Experimentally, CaSnB2O6 (R-3) has a refractive index of 1.66 (at 589 nm, along c, mineral optical data) and a size of the birefringence of 0.118 (nordenskioldine). At the r2SCAN shifted to the HSE06 gap level, nordenskiöldine (CaSnB2O6) shows a long-wavelength refractive index of 1.72, an electronic part of the relative permittivity (ε_el) of 2.97, a 589 nm refractive index of 1.74, a birefringence in the long-wavelength limit of 0.074, a double refraction for 589 nm light of 0.078 and an Abbe's number of 61. At the r2SCAN+U shifted to the HSE06 gap level, InNiTlF6 [No. 149] shows a long-wavelength refractive index of 1.57, an electronic part of the relative permittivity (ε_el) of 2.45, a 589 nm refractive index of 1.59, a birefringence in the long-wavelength limit of 0.005, a double refraction for 589 nm light of 0.004 and an Abbe's number of 40.